DFT results

r2SCAN run on Mg5Zn (space group Amm2) finished: volume = 20.8 Å³/atom
r2SCAN run on La4Co4Ga (space group C2/m) finished: volume = 22.1 Å³/atom
r2SCAN+rVV10 run on NaGa2Br3 (space group I4/mmm) finished: volume = 28.6 Å³/atom
r2SCAN+U run on Ce6TaO12 (space group R-3) finished: volume = 15.3 Å³/atom
r2SCAN run on Ba2MoN3 (space group P-1) finished: volume = 19.6 Å³/atom
r2SCAN+rVV10 run on MgInSnBi (space group P4mm) finished: volume = 26.4 Å³/atom
r2SCAN run on Y2PdSn (space group Amm2) finished: volume = 25.2 Å³/atom
r2SCAN run on Rb2Na2SiO4 (space group Pbca) finished: volume = 16.5 Å³/atom
r2SCAN+U run on Na2NiSi4O10 (space group P-1) finished: volume = 12.6 Å³/atom
r2SCAN+rVV10 run on Li3PuCl7 (space group Cm) finished: volume = 24.0 Å³/atom
r2SCAN+rVV10 run on TiTaTe4 (space group P2/m) finished: volume = 27.4 Å³/atom
r2SCAN run on NpS (space group Fm-3m) finished: volume = 22.7 Å³/atom
r2SCAN run on La2IrGa (space group P21/m) finished: volume = 26.3 Å³/atom
r2SCAN+rVV10 run on Tl2PbCl2F2 (space group I4/mmm) finished: volume = 25.8 Å³/atom
r2SCAN run on AgAuSn6 (space group R-3) finished: volume = 25.5 Å³/atom
r2SCAN+rVV10 run on PaBr2Cl2 (space group Cmmm) finished: volume = 32.6 Å³/atom
r2SCAN run on Na2CaF4 (space group I41/amd) finished: volume = 12.8 Å³/atom
r2SCAN run on La2Rh4Ge3Si (space group P-4m2) finished: volume = 18.4 Å³/atom
r2SCAN run on Ce4N2SCl (space group P2/m) finished: volume = 20.4 Å³/atom
r2SCAN+rVV10 run on ordered KBr0.75Cl0.25 (space group Cmmm) finished: volume = 33.8 Å³/atom
r2SCAN run on Nb3V4Fe2 (space group P-1) finished: volume = 14.5 Å³/atom
r2SCAN run on CaSiO3 (space group C2/c) finished: volume = 12.5 Å³/atom; vs observed: CaSiO3 (P-1): volume = 12.56 Å³/atom (diffraction)
r2SCAN+rVV10 run on RbHoSiSe4 (space group P21/m) finished: volume = 28.1 Å³/atom
r2SCAN+rVV10 run on Rb2PrSmSe4 (space group P2/m) finished: volume = 32.0 Å³/atom